First-principles data

At the HSE06 level, Sn₈Ge (tin germanide) [P1, no. 1] shows a calculated least direct gap of 1.10 eV.
According to HSE06, ordered ZnAs₀.₅P₀.₅ [Pca2₁, no. 29] has a calculated least direct gap of 1.59 eV, a density of 5.30 g/cm³ and an energy above competing phases of 53 meV/atom.
At the HSE06 level, MgGaSiAs₃ [Cc, no. 9] shows a calculated least direct gap of 2.24 eV.
At the r2SCAN level, Tl₂Cd₃Te₄ (thallium cadmium telluride) [Ibam, no. 72] shows a calculated least direct gap of 0.93 eV and a calculated band gap with spin-orbit coupling of 0.59 eV.
According to HSE06, Cs2Li2HfO4 [Cmce] has a calculated least direct gap of 4.69 eV, a calculated band gap with spin-orbit coupling of 4.69 eV, a density of 4.90 g/cm³ and an energy above competing phases of 25 meV/atom.
At the HSE06 level, InTaS₃ (indium tantalum sulfide) [Pnma, no. 62] shows a calculated least direct gap of 0.27 eV.
According to HSE06, Bi₆TeO₁₂ [P1̄, no. 2] has a calculated least direct gap of 3.68 eV.
According to HSE06, AlBAs₂ [I4̄2d, no. 122] has a calculated least direct gap of 1.43 eV, a calculated band gap with spin-orbit coupling of 1.34 eV, a density of 4.37 g/cm³ and an energy above competing phases of 150 meV/atom.
According to HSE06, Li₂Sr₂Ca₂Ge₂Te₄Se₃ [R3̄m, no. 166] has a calculated least direct gap of 2.33 eV and a calculated band gap with spin-orbit coupling of 1.87 eV.
At the HSE06 level, Ca2Pb [Pnma] shows a calculated least direct gap of 0.37 eV. In the lab, it shows a band gap of 0.46 eV (temperature dependence of resistivity).
At the HSE06 level, NaAuS (sodium gold sulfide) [C2/m, no. 12] shows a calculated least direct gap of 2.75 eV.
According to r2SCAN, calcium metatantalate [Pbcn, no. 60] has a calculated least direct gap of 4.94 eV.
According to HSE06+D3, Bi₂Sn₂Te₂S₃ [P3̄m1, no. 164] has a calculated least direct gap of 0.16 eV, a density of 6.90 g/cm³ and an energy above competing phases of 46 meV/atom.
According to HSE06, YbS₂ (ytterbium sulfide) [Pa3̄, no. 205] has a calculated least direct gap of 1.82 eV.
At the r2SCAN level, SrMo2O7 [C2/c] shows a calculated least direct gap of 4.42 eV.
At the HSE06 level, Mg₂Mo₃O₈ (magnesium molybdenum oxide) [R3m, no. 160] shows a calculated least direct gap of 2.53 eV and a calculated band gap with spin-orbit coupling of 2.53 eV.